Task: estimate the hybrid DFT (HSE06) result for AgZn2AlS4 (#121).
Answer: computed least direct gap 3.09 eV

Task: estimate the r2SCAN+rVV10 result for Y4C5 (#55).
Answer: density 4.81 g/cm³, energy above competing phases 3 meV/atom, cohesive energy 6.70 eV/atom and states at Fermi level 0.35 per eV per atom

Q: What does hybrid DFT (HSE06) give for α-gallium orthophosphate?
A: The computed least direct gap is 6.77 eV, the computed band gap with spin-orbit coupling is 6.63 eV, the density is 3.42 g/cm³ and the energy above competing phases is 8 meV/atom.
In the lab, it shows a band gap of 7.1 eV and a density of 3570 kg/m³.

Q: What does DFT (r2SCAN) give for Zr6O2N (#162)?
A: The formation energy is -1.73 eV per atom.

Q: What does DFT (r2SCAN) give for the (001) surface of La2Cu9In3 (Pnnm)?
A: The surface energy is 1.14 J/m².

Q: What does r2SCAN+rVV10 give for NiGa15Bi8P8 (#5)?
A: The bulk modulus is 64 GPa.

Q: What does DFT (r2SCAN) give for the (100) surface of defect chalcopyrite zinc indium selenide?
A: The ionization energy is 6.06 eV.

Q: What does DFT (r2SCAN) give for MgV11Ga8C4 (#5) (ISPIN = 1)?
A: The volume is 12.2 Å³ per atom.

Q: What does DFT (r2SCAN) give for Ti5AlPb2 (I4/mcm) (remark: the magnetic order is undecided)?
A: The largest atomic moment is 0.66 μB, the magnetisation is 0.00 T, the size of the spin polarisation at Fermi level is 0.00 % and the lead of parallel spins over the best other order is -4 meV per magnetic atom.

Q: What does DFT (r2SCAN) give for the (0001) surface of CaNi6Ge4 (#187) (ISPIN = 1)?
A: The surface energy is 1.52 J/m².

Q: What does r2SCAN+rVV10 give for FeIn3Al8Sb12 (#1)?
A: The density is 4.75 g/cm³, the energy above competing phases is 63 meV/atom and the cohesive energy is 3.33 eV/atom.

Task: estimate the DFT (r2SCAN) result for Tb2CoAl4Ge2 (#139).
Answer: energy of the cheapest swap of two unlike atoms 1.38 eV